Simulation summary

Na2ZnSiSe4 in I-4
functional: PET-OMAD-S+D3(BJ) (machine-learned potential)
remark: doubtful: it relaxed to a cell whose proportions differ from the given one's by over 8%; without LO-TO splitting
highest zone-center phonon frequency: 430 cm-1

Hg4CdS3Se2 in R3m
functional: PET-MAD-S 1.6 (machine-learned potential)
remark: without LO-TO splitting
highest zone-center phonon frequency: 226 cm-1

CuAg2VS3Se in Cm
functional: PET-OMAD-S (machine-learned potential)
remark: without LO-TO splitting
highest zone-center phonon frequency: 407 cm-1

CdSiS in P3m1
functional: rev-vdW-DF2
remark: without LO-TO splitting
highest zone-center phonon frequency: 497 cm-1

lanthanum cobalt tin nitride (LaCoSnN) in P4/nmm
functional: MACE-MPA-0 (machine-learned potential)
remark: without LO-TO splitting
highest zone-center phonon frequency: 413 cm-1

CaLuSeS in P4mm
functional: PBEsol
remark: without LO-TO splitting
highest zone-center phonon frequency: 320 cm-1

La2RhCuB2N2 in P-4m2
functional: PET-OMat-S (machine-learned potential)
remark: without LO-TO splitting
highest zone-center phonon frequency: 1000 cm-1

KNaPH in P3m1
functional: PBEsol
remark: without LO-TO splitting
highest zone-center phonon frequency: 2104 cm-1

Cd2ZnS2Se in P3m1, at 4.5 GPa
functional: PBEsol
remark: without LO-TO splitting
highest zone-center phonon frequency: 329 cm-1

magnesium tungsten oxide (Mg3WO6) in R3
functional: optB88-vdW
remark: without LO-TO splitting
highest zone-center phonon frequency: 790 cm-1

intermetallic CrAl12 in Im-3
functional: SevenNet-l3i5 (machine-learned potential)
remark: without LO-TO splitting
highest zone-center phonon frequency: 315 cm-1

intermetallic TiTa4Fe5 in P4/mmm
functional: PET-OMat-S (machine-learned potential)
remark: without LO-TO splitting
highest zone-center phonon frequency: 285 cm-1

β-InSe in P6_3/mmc, -2% strain applied along the [0001] axis
functional: rVV10
remark: without LO-TO splitting
highest zone-center phonon frequency: 212 cm-1
experimental value: unstrained InSe (P63/mmc): highest zone-centre phonon = 227 cm⁻¹ (micro-Raman at room temperature)

Bi2Ge2S7 in C2/m
functional: MACE-MPA-0 (machine-learned potential)
remark: without LO-TO splitting
highest zone-center phonon frequency: 328 cm-1

Bi3Se3O in P6_3/m
functional: SevenNet-0 (machine-learned potential)
remark: without LO-TO splitting
highest zone-center phonon frequency: 303 cm-1

Al2Ga2SSe5 in P-3m1
functional: BEEF-vdW
remark: without LO-TO splitting
highest zone-center phonon frequency: 378 cm-1

ZnAl4As4Te in R3m
functional: MACE-MPA-0 (machine-learned potential)
remark: without LO-TO splitting
highest zone-center phonon frequency: 335 cm-1

C10H8N2Te2 in P21/c
functional: rVV10
remark: without LO-TO splitting
highest zone-center phonon frequency: 3077 cm-1

intermetallic TaCo2Cu in Fm-3m
functional: HSE06
remark: without LO-TO splitting
highest zone-center phonon frequency: 255 cm-1

intermetallic ZrCoGa2 in Cmcm
functional: PBEsol
remark: without LO-TO splitting
highest zone-center phonon frequency: 274 cm-1

K2VCl5Br in I4mm
functional: PET-OMat-S (machine-learned potential)
remark: without LO-TO splitting
highest zone-center phonon frequency: 316 cm-1

magnesium copper zinc sulfide (Mg2Cu3ZnS6) in P2/m
functional: PET-OMAD-S (machine-learned potential)
remark: without LO-TO splitting
highest zone-center phonon frequency: 341 cm-1

barium tin fluoride (Ba4SnF10) in I4/m
functional: PET-MAD-S 1.6 (machine-learned potential)
remark: without LO-TO splitting
highest zone-center phonon frequency: 311 cm-1

Zn5SeTe4 in I-4m2
functional: Stillinger-Weber (force field)
remark: without LO-TO splitting
highest zone-center phonon frequency: 304 cm-1